DFT results

LaCu₃Pd₄O₁₂ (Im3̄, no. 204) by r2SCAN+U → magnetic moment on the copper atom 0.64 μB, magnetic moment on the palladium atom 0.09 μB, magnetic moment on the oxygen atom 0.07 μB
Tl₂PuTeSe₄ (P2/m, no. 10) by r2SCAN+rVV10 → magnetic moment on the plutonium atom 4.35 μB
MgPtSbO6 (P-31c) by r2SCAN meta-GGA → magnetic moment on the platinum atom 0.24 μB, magnetic moment on the oxygen atom 0.11 μB
NaCaUCl₆ (P3̄1c, no. 163) by r2SCAN+U → magnetic moment on the uranium atom 2.72 μB
Pd₁₄PtTe (Amm2, no. 38) by r2SCAN meta-GGA → magnetic moment on the platinum atom 0.21 μB
Fe₂Rh₂Pt₅ (Fmmm, no. 69) by r2SCAN meta-GGA → magnetic moment on the iron atom 3.47 μB, magnetic moment on the rhodium atom 0.68 μB
KNa2CrH6 (P21/c) by r2SCAN meta-GGA → magnetic moment on the chromium atom 2.10 μB
NaNpO2(CO3) (Pmn21) by r2SCAN meta-GGA → magnetic moment on the neptunium atom 1.56 μB
K6PuO6 (R-3) by r2SCAN+U → magnetic moment on the plutonium atom 2.23 μB, magnetic moment on the oxygen atom -0.09 μB
Rb₂KEuI₆ (C2/m, no. 12) by r2SCAN+rVV10 → magnetic moment on the europium atom 6.44 μB
AgMn₂Se₄ (Fd3̄m, no. 227) by r2SCAN meta-GGA → magnetic moment on the silver atom -0.08 μB, magnetic moment on the manganese atom 3.75 μB, magnetic moment on the selenium atom -0.17 μB
Fe₃Al (Immm, no. 71) by r2SCAN meta-GGA → magnetic moment on the aluminum atom -0.14 μB
Mo₂FeGaN (P4/mmm, no. 123) by r2SCAN meta-GGA → magnetic moment on the molybdenum atom -0.13 μB, magnetic moment on the iron atom 1.93 μB
Na₅NpSe₆ (C2/m, no. 12) by r2SCAN+rVV10 → magnetic moment on the neptunium atom 2.13 μB
CrGeTe₄ (Imma, no. 74) by r2SCAN+rVV10 → magnetic moment on the chromium atom 2.88 μB, magnetic moment on the germanium atom 0.03 μB
Tl₂HgPuCl₆ (R3, no. 146) by r2SCAN+U → magnetic moment on the plutonium atom 3.88 μB
Pd₅Pt₂ (C2/m, no. 12) by r2SCAN meta-GGA → magnetic moment on the platinum atom 0.50 μB
Sc2MnSi (Amm2) by r2SCAN meta-GGA → magnetic moment on the manganese atom 3.49 μB
Ni3Pd2Pt6 (P-1) by r2SCAN meta-GGA → magnetic moment on the palladium atom 0.31 μB
Sr₂CuCl₆ (P2₁/c, no. 14) by r2SCAN+U+rVV10 → magnetic moment on the copper atom 0.60 μB
MnFe₄IrSi₂ (P4̄m2, no. 115) by r2SCAN meta-GGA → magnetic moment on the manganese atom 2.65 μB, magnetic moment on the iridium atom 0.14 μB, magnetic moment on the silicon atom -0.08 μB
C₂₄H₂₄CuN₆O₈S₂ (P1̄, no. 2) by r2SCAN+rVV10 → magnetic moment on the copper atom 0.64 μB
RbBiCuCl₆ (C2, no. 5) by r2SCAN+U+rVV10 → magnetic moment on the copper atom 0.61 μB
LuFe₄Al₈ (I4/mmm, no. 139) by r2SCAN meta-GGA → magnetic moment on the lutetium atom -0.11 μB, magnetic moment on the iron atom 1.95 μB; vs expt.: ordered moment 1.3 μB (for Fe)